tetragonal OSe$_2$W in P4/nbm was studied in r²SCAN+rVV10, where its formation energy equals -0.7 eV per atom. the dimerized surface with H$_2$N–Si–Si(NH)–Br units at an applied strain of +1.5% was studied in Quantum ESPRESSO (PBE, equivalent core), where its N 1s shift equals -0.30 eV. KLuO2 in R-3m was studied in r2SCAN, where its static permittivity that screens a point charge equals 13.3. Within HSE06, chalcopyrite CuInTe$_2$ is found to have a calculated band gap of 1.0 eV. As measured, it has a band gap of 0.95 eV. rhombohedral Ca$_3$Li$_4$O$_5$ in R-3m was studied in r2SCAN, where its formation energy equals -2.6 eV per atom. Within r²SCAN+rVV10, tetragonal SnThZr in I4/mmm is found to have a formation energy of -0.5 eV per atom. A (001) slab of tetragonal CsPb$_2$PtRh in I-4m2 (alt. termination) was studied in PBE, where its surface energy equals 0.3 J/m². Within HSE06, Sr3AlO4F in I4/mcm is found to have a calculated least direct gap of 6.42 eV. Within PBE, tetragonal GeLaRu in P4/nmm is found to have a density of 7.74 g/cm³, an energy above competing phases of -28 meV/atom, a cohesive energy of 5.58 eV/atom and a states at Fermi level of 0.84 per eV per atom. triclinic CsNbO$_3$ in P-1 was studied in Slack's formula on r²SCAN+rVV10's elastic constants, where its lattice thermal conductivity at 300 K by Slack's formula equals 0.6 W/(m K). Within r2SCAN, C14 Ni$_3$SiTa$_2$ is found to have a volume of 13 Å³ per atom. Within our DFT code (r²SCAN), Ag(100)|NiO|NiO|NiO at +2% strain is found to have a work function of 3.82 eV, an ordering energy of 117 meV, a film's stress of 10.1 N/m and a work of separation of 0.982 J/m².